{"compound": "hexagonal Co2Ge", "space_group": "P63/mmc, no. 194", "system": "at 20 gigapascals", "method": "PET-MAD-S 1.6 (machine-learned potential)", "volume [Å³ per atom]": 10.2}
{"compound": "2H-AlP", "system": "-1% uniaxial strain parallel to [1-100]", "method": "BLYP", "elastic strain energy [meV/atom]": 0.843, "uniaxial tensile stress (negative in compression) [GPa]": -1.233}
{"compound": "cubic AgLaO3", "space_group": "Pm-3m, no. 221", "method": "PBEsol", "density of electronic states g(E) within roughly 0.2 eV on either side of the Fermi level [states/eV per atom]": 0.172}
{"compound": "trigonal AlGa4In3S8", "space_group": "P3m1, no. 156", "system": "at the lattice parameters of In3Ga4AlSe8", "method": "PBE+D3(BJ)", "calculated minimum direct band gap [eV]": 0.590}
{"compound": "orthorhombic Al4PAs3", "space_group": "Pmm2, no. 25", "method": "PBE", "effective mass of electrons [m0]": 0.37}
{"compound": "antifluorite Mg2Ge", "method": "LDA", "shear modulus (VRH average) [GPa]": 47.45, "VRH Young's modulus [GPa]": 111.2, "c11 [GPa]": 119.8, "c12 [GPa]": 24.66, "c44 [GPa]": 47.35, "ν_H": 0.171, "lab value": "shear modulus = 46.8 GPa (Voigt average from measured stiffnesses), C11 = 117.9 GPa, C12 = 23 GPa (single crystal, 298 K, adiabatic), C44 = 47 GPa (single crystal, 298 K, adiabatic)"}
{"compound": "rhombohedral NaIF2", "space_group": "R-3m, no. 166", "method": "PBEsol", "length of lattice vector a [Å]": 6.063, "c-axis length [Å]": 8.505, "mass density [g cm⁻³]": 3.457, "mean nearest-neighbor separation [Å]": 2.109}
{"compound": "BaSrGe2O6", "space_group": "P4/mmm", "method": "PBE", "remark": "without LO-TO splitting", "highest optical phonon frequency at Γ [1/cm]": 617}
{"compound": "rhombohedral PbMnCl6", "space_group": "R3, no. 146", "method": "r²SCAN", "net spin moment [μ_B/atom]": 0.38}
{"compound": "TiSiC2", "space_group": "P-4m2", "method": "r2SCAN+rVV10", "lowest q = 0 optical phonon frequency ν_opt (minus sign if imaginary) [1/cm]": 277.8}
{"compound": "Ba4BiSb", "space_group": "I4mm", "method": "PBE", "length of lattice vector a [Å]": 5.337, "c-axis length [Å]": 19.16, "mass density [g cm⁻³]": 5.355, "mean nearest-neighbor separation [Å]": 3.602}
{"compound": "CuO", "space_group": "P42/mmc", "system": "+3% biaxial strain in the (001) plane, other dimensions held", "method": "MACE-MPA-0 (machine-learned potential)", "elastic strain energy [meV/atom]": 14.95, "mean in-plane stress σ_∥ (positive = tensile) [GPa]": 6.819}
{"compound": "Cs2Ge2Cl3Br3", "space_group": "P-4m2", "method": "PBE", "effective mass of electrons [m0]": 0.17}
{"compound": "trigonal Pd3P2S8", "space_group": "P-3m1, no. 164", "system": "+1.5% uniaxial strain parallel to [1-100]", "method": "PBE+D3(BJ)", "calculated VBM–CBM gap [eV]": 1.40, "lab value": "unstrained Pd3P2S8 (P-3m1): band gap = 2.2 eV"}
{"compound": "monoclinic Al4P3Sb", "space_group": "Cm, no. 8", "system": "shear strain of +2.4% between the [010] and [001] directions", "method": "LAK", "elastic strain energy [meV/atom]": 2.184, "shear component of the stress tensor [GPa]": 1.268}
{"compound": "V2W2SSe7", "space_group": "P3m1", "system": "on the lattice of Nb2W2SSe7", "method": "PBE", "density of electronic states g(E) within roughly 0.4 eV on either side of the Fermi level [states/eV per atom]": 0.227, "spin polarization near E_F [%]": -22.49, "maximum atom-resolved spin moment [Bohr magnetons]": 1.159}